First-principles data

Calculations on RbKP2F8 (space group C2) with HSE yield a calculated direct gap Eg,dir of 6.243 eV. With HSE, we obtain for gallium tantalate (GaTaO4) (space group Cmmm) (uniaxial [100] strain of +3%) a calculated direct gap Eg,dir of 3.425 eV. With HSE, we obtain for PdPbF6 (space group R-3m) a calculated direct gap Eg,dir of 3.585 eV and a reciprocal of the direction-averaged inverse hole effective mass of 2.041 mₑ. Calculations on barium orthogermanate (Ba2GeO4) (space group I4/mmm) (keeping the Ba2SnO4 lattice) with evGW0@r2SCAN yield a calculated direct gap Eg,dir of 4.411 eV. Calculations on Hf4Au4InGa3 (space group P-43m) (at p = 3 GPa) with optB88-vdW yield a calculated direct gap Eg,dir of 0.570 eV. Experimentally, BaZr0.5Sn0.5O3 (alloy, Pm-3m) at ambient pressure has a band gap of 4.2 eV (UV-vis diffuse reflectance at room temperature). With mTASK, we obtain for Ba2ZrSnO6 (space group Fm-3m) (at p = 3 GPa) a calculated direct gap Eg,dir of 5.796 eV. Calculations on sulfur(IV) oxide (SO2) (space group Ama2) with HSE yield a calculated direct gap Eg,dir of 6.402 eV. Experiment gives unstrained CdSe (P63mc) a band gap of 1.7 eV (300 K). Calculations on cadmium selenide (CdSe) (space group Fm-3m) (biaxially strained by +2% in the (001) plane) with HSE (remark: doubtful) yield a calculated direct gap Eg,dir of 1.571 eV. With DD-RSH-CAM, we obtain for Cu2CdI4 (space group P-42m) a calculated direct gap Eg,dir of 3.457 eV. With rVV10, we obtain for TiPt2S3Se3 (space group Cm) (-1.5% biaxial strain in the (001) plane) a calculated direct gap Eg,dir of 0.477 eV. Calculations on AcInS2 (space group P21/m) with HSE yield a calculated direct gap Eg,dir of 2.174 eV. With r2SCAN+D3(BJ), we obtain for Cs2LiAuF6 (space group I4/mmm) ([110], [001] shear strain component = +4.5%) a calculated direct gap Eg,dir of 2.319 eV. With HSE, we obtain for Pb4S2SeTe (space group I-4m2) (at p = 0.5 GPa) a calculated direct gap Eg,dir of 0.515 eV. With HSE, we obtain for Rb4Li2BiSb (space group Amm2) (uniaxial [001] strain of +3%) a calculated direct gap Eg,dir of 1.173 eV, an E_strained − E_unstrained of 1.767 meV/atom and a stress along the uniaxial loading direction (positive for tension) of 0.462 GPa. Calculations on HZO (HfZrO4) (space group I-4m2) with DD-r2SCANH yield a calculated direct gap Eg,dir of 6.946 eV. Calculations on KIrTe2 (space group P63/mmc) with HSE yield a calculated direct gap Eg,dir of 1.552 eV and a reciprocal of the direction-averaged inverse hole effective mass of 0.628 mₑ.